HfZr3Bi4 in Pmmn, Mg substituting for Bi (site 1 of 3), 1 in 16; r2SCAN+rVV10; energy of substitution 1.2 eV
LiFeAl$_2$O$_6$ in C2/m, monoclinic, (010)-oriented surface, t$_{film}$ = 12.6 Å; r2SCAN+rVV10 (remark: not the ground state); ionization potential (IP) 6.6 eV
GaS in R$\bar{3}$m, rhombohedral, Pd-for-S substitution, substituted fraction x = 1/14; PET-MAD-S 1.6+D3(BJ) (machine-learned potential); energy of substitution 2.4 eV
In$_2$Al$_5$P$_3$As$_4$ in R3m, rhombohedral, Si-for-P substitution (next to 4 Al), substituted fraction x = 1/9; LDA (remark: doubtful: it includes the strain energy of another functional's geometry); energy of substitution 2.4 eV
Al2PAs in C2, neutral P vacancy (site 1 of 3), 36-atom cell; mBJ (remark: doubtful); total spin magnetic moment of the cell 0.335 μ_B; largest single-site spin moment (m$_{max}$) 0.021 μ_B
Ru4IrNiAl6 in P4mm, neutral Ru vacancy (site 3 of 4), 48-atom cell, from the pure elements; PBEsol (remark: doubtful); E$_f$ 1.4 eV
Mn$_3$Co$_2$Pt$_3$Ni$_4$ in P4mm, tetragonal; AM05; density of states within about 0.4 eV of the Fermi energy 1.311 states/eV per atom; spin polarization near the Fermi level -8.44 %; largest single-site spin moment (m$_{max}$) 3.419 μ_B
Mg$_4$Pt$_2$PdZn in C2/m, monoclinic; PBEsol; a-axis length 7.709 Å; b 4.461 Å; lattice constant c 7.740 Å; mass density 8.707 g/cm^3; average distance from each atom to its closest neighbor 2.709 Å; average bond length from Zn to its 14 closest atoms 2.917 Å
SrPt$_2$As$_2$ in P2$_1$/c, monoclinic, (010)-oriented surface, t$_{film}$ = 8.9 Å; LDA; theoretical E$_{gap}$ 0.0 eV [measured: bulk SrPt2As2 (CaBe2Ge2 type, P4/nmm): band gap = 0 eV (a metal, no gap)]
MnFeB$_2$ in Amm2, orthorhombic; HSE06 (remark: doubtful: it includes the strain energy of another functional's geometry); enthalpy of formation -0.2 eV per atom
monoclinic Ga$_2$Se$_3$; r2SCAN; a-axis length 6.721 Å; b 11.82 Å; lattice constant c 6.691 Å [measured: a = 6.661, b = 11.652, c = 6.649 Å (X-ray powder diffraction, on the paper's own axes)]
Ca$_2$ScAg$_3$ in P4/mmm, tetragonal, neutral Ca vacancy, 24 atoms per supercell; HISS; density of states within about 0.4 eV of the Fermi energy 0.544 states/eV per atom
TiNbGe in I4/mmm, tetragonal, Sn-for-Nb substitution, substituted fraction x = 1/10; SevenNet-l3i5 (machine-learned potential); energy of substitution 1.2 eV
Y$_5$SnS$_4$ in I4/m, tetragonal, Se-for-S substitution, substituted fraction x = 1/12; optB88-vdW (remark: doubtful: it includes the strain energy of another functional's geometry); energy of substitution 0.7 eV
AuGa in Pnma, Si substituting for Ga, 25% Si; PBEsol; density of states within about 0.4 eV of the Fermi energy 0.270 states/eV per atom
Nb2CN in P-6m2, neutral N vacancy (site 1 of 2), 48-atom cell, from the pure elements; PBEsol; E$_f$ 4.0 eV